Calculated properties

Crystal	Symmetry	Case	Theory	Remark	Calculated VBM–CBM gap [eV]	experiment
antifluorite disodium telluride	-	-	PBE0@PBE	-	3.53	-
α-gallium mononitride	-	-3% biaxial strain in the (0001) plane, other dimensions held	HSE06@PBE	-	3.54	unstrained GaN (P63mc): band gap = 3.44 eV (direct)
dolomite-type SrB2SnO6	-	-	PBE0@PBE	-	6.48	-
alpha-elemental boron	-	-3% biaxial strain in the (0001) plane, other dimensions held	r2SCAN0	-	2.12	unstrained B (phase not stated): band gap = 1.55 eV (298 K)
rock-salt magnesium monosulfide	-	-	WC	-	2.77	-
B4 zinc monoxide	-	+1.6% biaxial strain in the (0001) plane, other dimensions held	PBE0@PBE	-	3.22	unstrained ZnO (P63mc): band gap = 3.4 eV
rock-salt YS	Fm-3m	-	revTPSS	-	0.00	band gap = 0 eV (a metal, no gap)
Bi2O2Se	I4/mmm	+0.75% biaxial strain in the (001) plane	HSE06@PBE	-	1.09	-
cubic carbon	#227	-	LDA	-	4.20	band gap = 5.3 eV (diamond, 0 K)
zinc-blende ZnSe	F-43m	at 0.5 GPa	GW (G0W0 from PBE)	-	2.16	ZnSe (cubic, F-43m) at ambient pressure: band gap = 2.6 eV
zircon-type LuPO4	I41/amd	-	GGA-PBEsol	-	5.93	band gap = 8.3 eV
trigonal CaAs2O6	#162	-	HSE06@PBE	-	5.38	-
cubic NaLi2Sb	#225	-	WC	-	0.72	-
ZnTe	F-43m	at 3 GPa	HSE06@PBE	-	2.50	ZnTe (F-43m) at ambient pressure: band gap = 2.26 eV (bulk)
tetragonal TaAgCo2	#123	-	GGA-PBE	-	0.00	-
T2-MgAl2C2	-	-	GW (G0W0 from PBE)	-	2.34	-
LuBr2	Fm-3m	-	GGA-PBEsol	-	0.00	-
hexagonal SrAgP	#194	-	GGA-PBEsol	-	0.20	-
YScInN3	I4mm	-	LDA	-	0.56	-
cubic sodium antimony hexafluoride	#225	at 5 GPa	GGA-PBEsol	-	5.26	-
CdZnS2	P-4m2	-	HSE06@PBE	-	2.49	-
cubic potassium fluoride	#225	-	r2SCAN+D3(BJ)	-	6.94	band gap = 10.9 eV (rocksalt, 80 K, direct, Γ15(3/2)-Γ1 interband threshold, optical absorption)
hexagonal KSnAs	#186	-	PBE0@PBE	doubtful: the step to a band edge, which was taken from another method's bands, may not hold here	1.38	band gap = 0.65 eV (powder, diffuse reflectance)
rhombohedral TlLuS2	#166	-	GGA-PBEsol	-	1.04	-